Simulation summary

Boltzmann equation in r2SCAN+U run on YCrTeO6 (No. 163) finished: share of the lattice thermal conductivity that is tunnelling between modes at 300 K by the Boltzmann equation in r2SCAN+U = 2.50 %, mean width of the phonons, as a share of their frequency, at 300 K by the Boltzmann equation in r2SCAN+U = 0.81 %
r2SCAN+rVV10 run on Sc2GaAl (No. 225), (211) facet finished: work function = 3.53 eV
r2SCAN with the coupling to phonons run on Zr5C4N (No. 166) finished: Sommerfeld coefficient γ in r2SCAN, with any correction for spin-orbit coupling = 5.64 mJ/(mol K²)
Boltzmann equation in r2SCAN run on La3YO6 (No. 206) finished: share of the lattice thermal conductivity that is tunnelling between modes at 300 K by the Boltzmann equation in r2SCAN = 10.00 %, ratio of the best direction's lattice thermal conductivity to the worst's at 300 K by the Boltzmann equation in r2SCAN = 1.00, lattice thermal conductivity in r2SCAN at 300 K in the worst direction = 6.40 W/(m K), mean width of the phonons, as a share of their frequency, at 300 K by the Boltzmann equation in r2SCAN = 2.10 %, mean lattice thermal conductivity at 300 K by the Boltzmann equation in r2SCAN = 6.42 W/(m K)
DFT (r2SCAN) run on ThSn4 (P4/mmm) finished: density = 8.52 g/cm³, energy above competing phases = 58 meV/atom, cohesive energy = 4.09 eV/atom, states at Fermi level = 0.64 per eV per atom
r2SCANh, of the electrons alone, at long wavelengths run on Bi4Ti3O12 (Aea2) finished: refractive index = 2.418, birefringence = 0.087 [experiment: Bi4Ti3O12 (phase not stated): refractive index 2.6725 (at 589 nm)]
DFT (r2SCAN) run on Hf3NbN4 (No. 221), (310) facet finished: surface energy = 2.02 J/m2
hybrid DFT (HSE06) run on Cs16HgZn4P8 (R-3m) finished: volume = 42.6 Å³/atom
DFT-PBEsol run on NiRhIn2 (Fm-3m) finished: magnetic moment = 0.00 μB/atom
DFT (r2SCAN) run on InBi (No. 123) finished: bulk modulus = 43 GPa
r2SCAN+rVV10 run on LaBi2 (No. 139) finished: formation energy = -0.70 eV/atom
DFT (r2SCAN) run on Ti4Zn2O (C2/m) finished: formation energy = -0.97 eV/atom
DFT (r2SCAN) run on Lu2Mg2BeHfTi2O12 (No. 142) finished: magnetic moment = 0.00 μB/atom
DFT (r2SCAN) run on Ca4YN3 (No. 166) finished: shear modulus = 21 GPa, Young's modulus = 54 GPa
DFT (r2SCAN) run on Sc2CuN (No. 107) finished: formation energy = -1.20 eV/atom
anisotropic Eliashberg theory in r2SCAN run on C14 Laves phase ScTc2 (P63/mmc) finished: superconducting temperature by anisotropic Eliashberg theory in r2SCAN = 19.8 K [experiment: superconducting temperature 10.9 K]
hybrid DFT (HSE06) run on AgZn2AlSe4 (No. 121) finished: theoretical least direct gap = 2.16 eV, density = 5.04 g/cm³, energy above competing phases = 9 meV/atom
r2SCAN+rVV10 run on RhO2 (Pbcn) finished: density = 7.33 g/cm³, energy above competing phases = 43 meV/atom, cohesive energy = 4.80 eV/atom, states at Fermi level = 0.20 per eV per atom [experiment: RhO2 (tetragonal, P42/mnm): density 7.2 g/cm³ (298 K)]
G0W0 from r2SCAN run on GaAlSb2 (No. 122) finished: theoretical band gap by G0W0 to which the spectrum is moved = 1.55 eV, theoretical band gap by G0W0 = 1.55 eV
DFT (r2SCAN) run on GaAlO3 (Pna21) finished: electrons' distance to the next band at their edge = 1.84 eV, holes' least distance to the next band, among the states near their edge = 0.00 eV, hole mass in the lightest direction = 4.01 mₑ, hole mass in the heaviest direction = 25.34 mₑ, distance from the holes' edge to the other spin's = 0.00 eV, holes' distance to the next band at their edge = 0.01 eV
DFT (r2SCAN) run on 4H-ZnS (P63mc), (21-30) surface finished: surface energy = 0.56 J/m2
rev-vdW-DF2 run on W2Si3P6Se (No. 156) finished: formation energy = -0.30 eV/atom
DFT (r2SCAN) run on ZnAl3ZrN5 (No. 4) finished: shear modulus = 87 GPa, Young's modulus = 224 GPa
hybrid DFT (HSE06) run on HgGeF6 (No. 2) finished: density-of-states mass of the electrons in HSE06 = 0.46 mₑ, complexity factor of the electrons in HSE06 = 1, electron mass in HSE06, in the lightest direction = 0.44 mₑ, electron mass in HSE06, in the heaviest direction = 0.50 mₑ, least vertical distance from the electrons' band to the next, near its edge, in HSE06 = 1.82 eV, assured complexity factor of the electrons in HSE06 = 1